HfKO4Sc (space group Pmma)
functional: HSE06
calculated smallest direct gap: 6.04 eV

CaN2O3P2 (space group Pmc21)
functional: PBE
calculated density: 2.76 g/cm³
cohesive energy (E_coh): 5.37 eV/atom

Ca3GaNi5 (space group P-1)
functional: r2SCAN
volume: 15.7 Å³/atom

BBe2N4P (space group Pc)
functional: HSE06
calculated smallest direct gap: 6.79 eV

Be3Ge4Sc4 (space group R3m)
functional: r2SCAN
formation energy with respect to competing phases: 29 meV per atom
electronic DOS g(EF): 0.35 per eV per atom

LaLuN2 (space group R-3m)
functional: r2SCAN
E_f: -1.71 eV/atom

CdKSb (space group P63/mmc)
functional: PBE
calculated density: 4.19 g/cm³
formation energy with respect to competing phases: 6 meV per atom
cohesive energy (E_coh): 1.84 eV/atom
electronic DOS g(EF): 0.01 per eV per atom

quaternary Heusler AlCoCrFe
functional: r2SCAN
calculated density: 6.80 g/cm³
cohesive energy (E_coh): 4.22 eV/atom
electronic DOS g(EF): 0.146 per eV per atom

vanadium monosulfide (space group P63/mmc)
functional: r2SCAN+rVV10
calculated density: 4.46 g/cm³
cohesive energy (E_coh): 5.34 eV/atom
expt.: density 4.89 g/cm³ (hexagonal, theoretical density)

GaNTiV (space group P-3m1)
functional: r2SCAN
volume: 12.2 Å³/atom

In2TeS (space group Cm)
functional: r2SCAN+rVV10
volume: 31.6 Å³/atom

Be2Li5N3 (space group P-1)
functional: r2SCAN
E_f: -0.72 eV/atom

Ba5Hf5Lu2O18 (space group P3)
functional: r2SCAN
electronic contribution to the dielectric constant from r2SCAN: 4.28

HfMg2O6Ti (space group R3)
functional: PBE
calculated density: 5.53 g/cm³
formation energy with respect to competing phases: 26 meV per atom
cohesive energy (E_coh): 6.37 eV/atom

Hg2MoP2S2 (space group P-3m1)
functional: r2SCAN+rVV10
calculated density: 7.12 g/cm³
formation energy with respect to competing phases: 26 meV per atom
cohesive energy (E_coh): 3.36 eV/atom
electronic DOS g(EF): 0.11 per eV per atom

LaPdBi (space group F-43m)
functional: r2SCAN+rVV10
calculated E_gap: 0.35 eV
expt.: band gap 0.05 eV (polycrystal, Arrhenius slope of high-temperature resistivity)